Simulation summary

HSE06 predicts that ψ-Au₃In₂ has a density of states within about 0.2 eV of the Fermi level of 0.221 states/eV per atom.

rev-vdW-DF2 predicts that HfS₄Se₂Zr₂ in Cm has a hole mass (harmonic mean over directions) of 0.323 m_e.

HSEsol predicts that CSe₂ in P4₂/mnm (at 1 GPa) has a theoretical smallest direct gap of 2.747 eV.

PET-OMAD-S (machine-learned potential) gives AlGa₄In₃N₈ in Pm a shear modulus (Hill average) of 75.19 GPa, a Young's modulus (Hill average) of 194.8 GPa, a Poisson's ratio (Hill average) of 0.295, a Vickers hardness (empirical estimate) of 11.35 GPa, a longitudinal speed of sound in a polycrystal of 6.461 km/s and a transverse speed of sound in a polycrystal of 3.482 km/s.

r²SCAN gives Ni₂PdRhSi₂ in P4mm (cell parameters taken from RhPdNi₂Ge₂) a mean distance to the nearest neighbour of 2.379 Å and a mean distance from the Si site to its 9 nearest neighbours of 2.481 Å.

r²SCAN gives GeO₄Ti in C2 (cell parameters taken from GeSiO₄) a theoretical band gap of 4.35 eV.

SG4 gives cubic S₂Ti in Fd3̄m (+3.38% shear, axes [001] and [110]) a theoretical band gap of 0.00 eV. In the lab, S2Ti (P-3m1) shows a band gap of 0.3 eV (give or take 0.1, an indirect gap, at an unstated temperature, by angle-resolved photoemission, on a nearly stoichiometric sample).

PET-MAD-S 1.6 (machine-learned potential) gives Cs₃F₆Rh in R3̄ a bulk modulus of 35 GPa.

r²SCAN-L predicts that In₄NSb₃ in R3m has a density of states within about 0.2 eV of the Fermi level of 0.169 states/eV per atom.

PBEsol gives AlC₂GeMo₄ in P6̄m2 (cell parameters taken from Nb₄AlGeC₂) a bulk modulus of 142 GPa.

PBEsol gives Mg4GaSn5 in P4/mmm (+3% uniaxial strain along [110], other dimensions held) a density of states within about 0.2 eV of the Fermi level of 0.436 states/eV per atom, an energy relative to the unstrained cell of 3.769 meV/atom and a uniaxial stress, positive in tension of 1.662 GPa.

r²SCAN+rVV10 predicts that Fe₂Pt₂Rh₃ in C2/m (remark: not the ground state; doubtful: it includes the strain energy of another functional's geometry) has a formation energy of -0.17 eV/atom.